DFT results

Au7Zn (P2/m), -0.75% uniaxial strain along [010] by GGA-PBEsol => calculated bandgap energy 0.0 eV
Sn<sub>5</sub>Sb (Cm, #8), +3.38% shear strain between [010] and [100] by GGA-PBE => mean NN distance 3.074 angstrom, shortest Sn–X distance (X in the first shell) 3.062 angstrom, distance from tin to the furthest atom in its first coordination sphere 3.249 angstrom
Ba<sub>3</sub>HfTi<sub>2</sub>O<sub>9</sub> (Pmm2, #25), +1.6% biaxial strain in the (001) plane by GGA-PBE => m<sub>e</sub>* 0.85 m0
NbSbO<sub>5</sub> (Cc, #9), -0.8% biaxial strain in the (001) plane by TPSS => calculated minimum direct band gap 2.303 eV
SnZnO<sub>2</sub> (R3m, #160) by r2SCAN+rVV10 => calculated bandgap energy 0.5 eV
WC-type HfS by r²SCAN (remark: doubtful) => density of states within about 0.2 eV of the Fermi energy 0.061 states/eV per atom
ordered W<sub>0.5</sub>Mo<sub>0.5</sub>S<sub>2</sub>, freestanding sheet by GGA-PBE => m<sub>e</sub>* 0.43 m0
GeTi<sub>3</sub>O<sub>8</sub> (Cmmm, #65) by GGA-PBE => formation energy -2.7 eV atom⁻¹
BaAl<sub>2</sub>RuO<sub>6</sub> (R32, #155) by GGA-PBEsol => crystal density 5.885 g/cm^3, mean NN distance 1.936 angstrom, unit-cell edge length a 5.297 angstrom, lattice constant c 13.53 angstrom, mean distance between the ruthenium site and the 3 closest atoms 1.946 angstrom
HfZr4V2N7 (Cm) by GGA-PBEsol => unit-cell edge length a 10.37 angstrom, lattice parameter b 3.128 angstrom, lattice constant c 9.419 angstrom, crystal density 8.124 g/cm^3, mean NN distance 2.147 angstrom, conventional unit cell angle β 96.11 °
SiC (P3m1, #156), +2.4% biaxial strain in the (10-10) plane, other dimensions held by PET-MAD-S 1.6 (machine-learned potential) => E<sub>strained</sub> − E<sub>unstrained</sub> 18.89 meV/atom, mean in-plane stress (negative in compression) 11.73 GPa
HfZrGe<sub>2</sub>Si<sub>2</sub> (C2, #5) by GGA-PBEsol => calculated bandgap energy 0.0 eV
NiPt (R-3m, #166) by GGA-PBEsol => formation energy 0.0 eV atom⁻¹; vs lab value: NiPt (P4/mmm): formation enthalpy -0.096 eV/atom (298 K, calorimetry)
TaWMo<sub>2</sub>Se<sub>8</sub> (P-6m2, #187) by PBE+D3(BJ) => unit-cell edge length a 3.317 angstrom, lattice constant c 25.39 angstrom, crystal density 8.159 g/cm^3, mean NN distance 2.547 angstrom, shortest W–X distance (X in the first shell) 2.542 angstrom, distance from tungsten to the furthest atom in its first coordination sphere 2.542 angstrom
PbGe<sub>7</sub> (Amm2, #38) by rev-vdW-DF2 (remark: without LO-TO splitting) => highest optical phonon frequency at Γ 258 1/cm
Li<sub>3</sub>La (P4/mmm, #123) by GGA-PBEsol => density of states within about 0.2 eV of the Fermi energy 1.519 states/eV per atom, mean carrier speed at the Fermi energy 1.948 10⁵ m/s